Simulation summary

According to PET-OMat-S (machine-learned potential), La₂WO₆ (space group C2/m) has an incompressibility of 109 GPa.

At the DFT-PBEsol level, HfSiO₄ (space group F4̄3m) (+2.4% uniaxial strain along [110]) (remark: without LO-TO splitting) shows a highest optical phonon frequency at Γ of 1056 cm^-1. Experiment gives unstrained HfSiO4 (I41/amd) a highest zone-centre phonon of 1022 cm⁻¹ (powder, Raman spectroscopy).

At the DFT (LDA) level, AuS₂I (space group C222₁) (remark: doubtful: it relaxed to a cell whose proportions differ from the given one's by over 8%; without LO-TO splitting) shows a highest optical phonon frequency at Γ of 605 cm^-1.

According to DFT-r2SCAN, Mg₂SiO₄ (space group P3̄m1) (-0.75% uniaxial strain along [1-100]) has a photon energy at which the absorption coefficient reaches 10 μm⁻¹ of 6.874 eV, a reflectivity R(λ = 589 nm) of 5.963 %, a n(589 nm) of 1.646, an imaginary part of the refractive index at 589 nm of 0.000, a n(193 nm) of 1.890 and an imaginary part of the refractive index at 193 nm of 0.077. As measured, unstrained Mg2SiO4 (olivine) has a refractive index of 1.651 (at 589 nm, mean index).

At the MACE-MPA-0 (machine-learned potential) level, Mn₅NiCo₆ (space group Cmmm) shows a GH of 86.20 GPa, an E_Hill of 220.2 GPa, a Hill-averaged Poisson ratio of 0.277, a polycrystalline longitudinal elastic wave velocity vl of 5.853 km s⁻¹, a speed of sound (shear waves, polycrystal) of 3.251 km s⁻¹ and a θD^el of 475.4 K.

At the PET-OMat-S (machine-learned potential) level, Sc₄NiZnAlGa (space group R3m) shows a volume of 18.4 Å³ per atom.

At the BLYP level, CoPt₂PdSi₄ (space group Pm) shows a DOS within ~0.2 eV of EF of 0.277 states/eV per atom.

At the DFT-r2SCAN level, Hg₂Zn₄SSe₅ (space group Cm) shows an effective mass of electrons of 0.08 m₀.